DFT results

Within DFT-HSE06, RbAuF₆ (#148) (biaxial ε∥ = +0.5%, (0001) plane) is found to have a lattice constant a of 7.841 Å, a lattice constant c of 7.728 Å, a density of 4.800 g/cm³, a shortest distance from Rb to its first shell of neighbours of 3.054 Å and a longest distance from Rb to its first shell of neighbours of 3.130 Å. Experimentally, unstrained RbAuF6 (R-3) has a = 7.638 Å (powder X-ray diffraction).
AgAu5In4Sb4 (P-1) (at 6 GPa) was studied in DFT-r2SCAN, where its lattice constant a equals 6.724 Å, its lattice constant b equals 6.753 Å, its lattice constant c equals 7.930 Å, its density equals 10.76 g/cm³, its mean distance to the nearest neighbour equals 2.696 Å and its shortest distance from In to its first shell of neighbours equals 2.714 Å.
GaAlS₃ (#36) (biaxial ε∥ = -1.5%, (010) plane) was studied in HSE06+D3, where its lattice constant a equals 3.537 Å, its lattice constant b equals 18.92 Å, its lattice constant c equals 5.769 Å, its density equals 3.319 g/cm³, its mean distance to the nearest neighbour equals 2.259 Å and its shortest distance from Al to its first shell of neighbours equals 2.339 Å.
Within DFT-r2SCAN, LaYNi₄Ga₂ (#187) (biaxial ε∥ = +3.6%, (0001) plane) is found to have a lattice constant a of 4.288 Å, a lattice constant c of 8.992 Å, a density of 6.983 g/cm³, a mean distance to the nearest neighbour of 2.558 Å, a shortest distance from La to its first shell of neighbours of 2.761 Å and a longest distance from La to its first shell of neighbours of 3.429 Å.
Within DFT-PBEsol, Mn4GaGe3 (R3) is found to have a lattice constant a of 6.566 Å, a lattice constant c of 8.216 Å, a density of 8.240 g/cm³, a mean distance to the nearest neighbour of 2.382 Å, a shortest distance from Ge to its first shell of neighbours of 2.366 Å and a longest distance from Ge to its first shell of neighbours of 2.920 Å.
PtSnMoSe₆ (#156) was studied in r2SCAN+rVV10, where its lattice constant a equals 3.659 Å, its lattice constant c equals 17.81 Å, its density equals 7.103 g/cm³ and its mean distance to the nearest neighbour equals 2.590 Å.
Within DFT-r2SCAN, Nb₂MnIn (#123) (biaxial ε∥ = -1.5%, (001) plane) is found to have a lattice constant a of 2.911 Å, a lattice constant c of 7.871 Å, a density of 8.854 g/cm³, a mean distance to the nearest neighbour of 2.673 Å, a shortest distance from In to its first shell of neighbours of 2.911 Å and a longest distance from In to its first shell of neighbours of 3.129 Å.
NbW₃S₅Te₃ (#156) was studied in r2SCAN+D3(BJ), where its lattice constant a equals 3.335 Å, its lattice constant c equals 25.90 Å, its density equals 7.906 g/cm³, its mean distance to the nearest neighbour equals 2.506 Å, its shortest distance from W to its first shell of neighbours equals 2.416 Å and its longest distance from W to its first shell of neighbours equals 2.713 Å.
Within DFT-r2SCAN, InGa₆As₆Sb (#160) (P = 8 GPa) is found to have a lattice constant a of 3.965 Å, a lattice constant c of 68.30 Å, a density of 5.915 g/cm³, a mean distance to the nearest neighbour of 2.400 Å, a shortest distance from As to its first shell of neighbours of 2.369 Å and a longest distance from As to its first shell of neighbours of 2.553 Å.
Mg₅ZnSe₃Te₃ (#156) (biaxial ε∥ = -0.75%, (112̄0) plane) was studied in DFT-HSE06, where its lattice constant a equals 4.338 Å, its lattice constant c equals 21.11 Å, its density equals 3.865 g/cm³, its mean distance to the nearest neighbour equals 2.595 Å, its shortest distance from Zn to its first shell of neighbours equals 2.471 Å and its longest distance from Zn to its first shell of neighbours equals 2.670 Å.
Sr3CaO12 (C2) was studied in DFT-r2SCAN, where its lattice constant a equals 13.36 Å, its lattice constant b equals 5.923 Å, its lattice constant c equals 6.317 Å, its density equals 3.723 g/cm³, its mean distance to the nearest neighbour equals 1.713 Å and its β of the conventional cell equals 117.9 °.
TaTiSi₃C₅ (#8) (+2% strain applied along the [001] axis) was studied in DFT-r2SCAN, where its lattice constant a equals 10.48 Å, its lattice constant b equals 3.172 Å, its lattice constant c equals 8.154 Å, its density equals 5.264 g/cm³, its mean distance to the nearest neighbour equals 1.926 Å and its shortest distance from Ta to its first shell of neighbours equals 2.067 Å.